KAs4O6I (P6/mmm): theory against experiment

Lattice constant c
- calculated, HSE06 hybrid DFT: 9.488 Å
- calculated, DFT (PBE): 9.592 Å
- calculated, r2SCAN meta-GGA: 9.265 Å
- calculated, DFT (PBEsol): 9.144 Å
- expt.: 9.169 Å (diffraction)
- expt.: 9.157 Å (diffraction)

Volume
- calculated, DFT (PBE): 19.95 Å³/atom
- calculated, rev-vdW-DF2: 18.66 Å³/atom
- calculated, MS2: 18.79 Å³/atom
- calculated, r2SCAN meta-GGA: 18.75 Å³/atom
- calculated, PET-OMat-S (machine-learned potential): 19.85 Å³/atom
- calculated, DFT (PBEsol): 18.49 Å³/atom
- calculated, MACE-MPA-0 (machine-learned potential): 20.1 Å³/atom
- calculated, PET-MAD-S 1.6 (machine-learned potential): 18.73 Å³/atom
- calculated, SevenNet-l3i5 (machine-learned potential): 20.02 Å³/atom
- calculated, DFT-LDA: 17.34 Å³/atom
- calculated, HSE06 hybrid DFT: 19.16 Å³/atom
- calculated, vdW-DF3-opt2: 18.44 Å³/atom
- calculated, optB86b-vdW: 18.44 Å³/atom
- calculated, PET-OMAD-S (machine-learned potential): 18.79 Å³/atom
- expt.: 18.45 Å³/atom (diffraction)
- expt.: 18.35 Å³/atom (diffraction)

Lattice constant a
- calculated, HSE06 hybrid DFT: 5.289 Å
- calculated, DFT (PBEsol): 5.285 Å
- calculated, r2SCAN meta-GGA: 5.295 Å
- calculated, DFT (PBE): 5.366 Å
- expt.: 5.281 Å (diffraction)
- expt.: 5.27 Å (diffraction)